monoclinic C₈H₅NO₈U in C2/c, monoclinic was studied in r2SCAN+rVV10, where its theoretical spin-orbit-corrected direct band-gap energy equals 2.26 eV.
orthorhombic zinc monoantimonide was studied in r2SCAN, where its K_0 equals 55 GPa. In experiments on it, the bulk modulus is 54.8 GPa (roughly, at 300 K, from ultrasonic elastic constants).
monoclinic Cu₂Ta₄O₁₁ in C2/c, monoclinic was studied in HSE06, where its theoretical VBM–CBM gap equals 2.52 eV.
hexagonal V₂Au₃Sb₄ in P6₃/mmc, hexagonal was studied in r2SCAN, where its 5p orbital population per Sb atom (occupied states) equals 3.5 and its band center ε_5p − E_F of occupied Sb states equals -3.55 eV.
Within r2SCAN, monoclinic AgZn₂GaSe₄ in Pm, monoclinic is found to have an imaginary part of the interband dielectric function at 0.5 eV of 0.89, an imaginary part of the interband dielectric function at 0.75 eV of 0.71, an imaginary part of the interband dielectric function at 1 eV of 0.64, an imaginary part of the interband dielectric function at 1.25 eV of 0.76, an imaginary part of the interband dielectric function at 1.5 eV of 0.78 and an imaginary part of the interband dielectric function at 2 eV of 0.85.
Within r2SCAN, trigonal NaLaNiH₆ in P3m1, trigonal is found to have a net magnetization of 0.00 μB/atom.
monoclinic Ba₂MnCl₆ in P2₁/c, monoclinic was studied in r2SCAN+U+rVV10 shifted to the HSE06 gap, where its optical absorption edge at 1 μm⁻¹ (direct transitions only) equals 5.60 eV, its theoretical absorption onset relative to the band gap equals 0.43 eV, its optical absorption edge at 10 μm⁻¹ (direct transitions only) equals 6.63 eV, its direct optical absorption coefficient α at λ = 589 nm equals 0.00 per μm and its maximum theoretical PV efficiency for a 0.5-micrometer-thick absorber (direct absorption only) equals 0.0 %.
Within r2SCAN, tetragonal YScTa₂Ge₂ in P4mm, tetragonal is found to have a (ρλ)_max (worst transport axis) of 44.6 ×10⁻¹⁶ Ω m² and a spin polarisation of the current of 21 %.